Simulation summary

Experiment gives CrLaGe3 (P63/mmc) a saturation moment per atom of 0.24 μB (hexagonal, magnetization). Within r2SCAN, hexagonal CrLaGe$_{3}$ in No. 194 is found to have a net magnetization of 0.0 μB per atom.

monoclinic Lu$_{3}$NaO$_{5}$ in No. 12 was studied in r2SCAN, where its net magnetization equals 0.0 μB per atom.

NaBOTe in Cmc21 was studied in r²SCAN+rVV10, where its net magnetization equals 0.0 μB per atom.

Within r2SCAN, B1 argentous fluoride is found to have a net magnetization of 0.0 μB per atom.

Within r2SCAN, cubic Sn$_{2}$Rb$_{2}$O$_{3}$ in No. 199 is found to have a net magnetization of 0.0 μB per atom.

Within r2SCAN, monoclinic Ca$_{2}$Ba$_{3}$Si$_{2}$N$_{6}$ in No. 15 is found to have a net magnetization of 0.0 μB per atom.

Within PBE, tetragonal Ni$_{2}$CsP$_{2}$ in No. 139 is found to have a net magnetization of 0.0 μB per atom.

tetragonal Zr$_{2}$AlGeBi$_{2}$ in No. 115 was studied in r2SCAN, where its net magnetization equals 0.0 μB per atom.